DFT results

Calculations on tetragonal SrCuTeF in P4/nmm, tetragonal (+2.4% uniaxial strain along [100], other dimensions held) with r²SCAN yield a low-frequency dielectric constant of 13.4. With DFT-LDA, we obtain for rock-salt MgSe in Fm-3m (+3.6% uniaxial strain along [001], other dimensions held) a low-frequency dielectric constant of 22.0. Calculations on trigonal Ba2CaTe3 in P-3m1, trigonal with GGA-PBEsol yield a low-frequency dielectric constant of 12.9. With GGA-PBEsol, we obtain for tetragonal RbScO2 in P4/nmm, tetragonal (at 3 GPa) a low-frequency dielectric constant of 8.2. Measurements on BaFI (P4/nmm) find a static permittivity of 8.8. Calculations on matlockite-type BaFI in P4/nmm, tetragonal with GGA-PBEsol yield a low-frequency dielectric constant of 9.7. Calculations on cubic CsRbSiH6 in F-43m, cubic with r²SCAN yield a low-frequency dielectric constant of 5.9. With DFT-LDA, we obtain for cubic SrPdF6 in Fm-3m, cubic a low-frequency dielectric constant of 4.0. Calculations on tetragonal Ba2In2O5 (barium indium oxide) in I-42m, tetragonal with r²SCAN yield a low-frequency dielectric constant of 16.1.